Simulation summary

| compound | symmetry | case | method | result | lab value |
|---|---|---|---|---|---|
| Ni2PdIrSi2Ge2 | Pm | (001) plane strained biaxially by +1.5% | r²SCAN | density of states within about 0.2 eV of the Fermi level 0.293 states/eV per atom; energy relative to the unstrained cell 5.290 meV/atom; mean in-plane stress, positive in tension 3.923 GPa | - |
| α-Zr | P6<sub>3</sub>/mmc | at 8 gigapascals | PET-OMAD-S (machine-learned potential) | volume 21 Å³/atom | Zr (P63/mmc) at ambient pressure: volume 23.28 Å³/atom (diffraction) |